Calculated properties

CdSe (space group Fm-3m) (+2% biaxial strain in the (001) plane, other dimensions held) was studied in HSE06 (remark: doubtful), where its computed bandgap equals 0.5 eV. In the lab, unstrained CdSe (phase not stated) shows a band gap of 1.8 eV (300 K, direct; wurtzite or zinc blende not distinguished).
Within r²SCAN, KIBr2 (space group P63/mmc, #194) is found to have a computed bandgap of 2.1 eV.
Within HSE06, WPd3 (space group I4/mmm) is found to have a computed bandgap of 0.0 eV.
Heusler GaMnCo2 was studied in r2SCAN+rVV10, where its computed bandgap equals 0.0 eV. Experiment gives it a band gap of 0 eV (L2_1 full Heusler, metallic, no gap).
Nb8TiHf (space group Cmmm, #65) was studied in OFR2, where its computed bandgap equals 0.0 eV.
Within r2SCAN+D3(BJ), LaKCs2I6 (space group Fm-3m, #225) is found to have a computed bandgap of 3.8 eV.
α-V2O5 (space group Pmmn, #59) (biaxially strained by +3% in the (100) plane) was studied in HSE06, where its computed bandgap equals 3.6 eV. When unstrained V2O5 (Pmmn) is measured, the optical gap is 2.31 eV (powder, diffuse reflectance).
Within HSE06, W4SnS3Se7 (space group P3m1, #156) (at the lattice parameters of SnPt4S3Se7) is found to have a computed bandgap of 0.0 eV.
HgS (space group Pmmn) was studied in r²SCAN, where its computed bandgap equals 0.3 eV. In the lab, HgS (trigonal) shows a band gap of 2.0 eV (approximate value).
SnTiZrS6 (space group P3m1, #156) (under uniaxial strain of +2% in the [11-20] direction) was studied in HSE06+D3(BJ), where its computed bandgap equals 1.0 eV.
akimotoite (MgSiO3) (space group R-3) (+6.75% shear strain between [11-20] and [0001]) was studied in HSE06, where its computed bandgap equals 8.1 eV. Experiment gives unstrained MgSiO3 (enstatite, Pbca) a band gap of 8.8 eV (300 K, normal-incidence specular reflectance).
Within HSEsol, CdY3N (space group Pm-3m) is found to have a computed bandgap of 0.0 eV.
Within B3PW91, AlKTe2 (space group I4/mcm, #140) is found to have a computed bandgap of 2.9 eV.
Within mTASK, ZnHg2BeTe4 (space group R3m, #160) (biaxially strained by +2.4% in the (10-10) plane) is found to have a computed bandgap of 0.5 eV.
Al2RhRu2Nb (space group P4mm, #99) was studied in HSE06, where its computed bandgap equals 0.0 eV.
Within MN12-SX, wurtzite BeO (biaxially strained by -1% in the (10-10) plane) is found to have a computed bandgap of 9.7 eV. When unstrained BeO (P63mc) is measured, the band gap is 10.6 eV.
Within HSE06, Fr6Se2IBr (space group P-6m2, #187) (biaxially strained by +1% in the (0001) plane) is found to have a computed bandgap of 2.0 eV.
GaZnAgSr (space group R3m, #160) (at the lattice parameters of SrPdZnGa) was studied in r2SCAN+rVV10, where its computed bandgap equals 0.0 eV.
zincblende CuBr (under an applied pressure of 1.5 GPa) was studied in DD-r2SCANH, where its computed bandgap equals 1.8 eV. When CuBr (F-43m) at ambient pressure is measured, the band gap is 3.08 eV.
Within GGA-PBEsol, Ag3AuTi2 (space group P4mm, #99) is found to have a computed bandgap of 0.0 eV.
Within r²SCAN, WSi (space group P4/nmm, #129) is found to have a computed bandgap of 0.0 eV.
NiCoHfSi3 (space group R3m, #160) (ε_biax = +1% in the (0001) plane, all other strains zero) was studied in HSE06, where its computed bandgap equals 0.0 eV.
Within GGA-PBEsol, TiGeO4 (space group I-4m2, #119) is found to have a computed bandgap of 2.5 eV.
Within SCAN+rVV10, Ni2Si (space group Fm-3m) is found to have a computed bandgap of 0.0 eV. Experiment gives Ni2Si (Pnma) a band gap of 0 eV (metallic, no gap).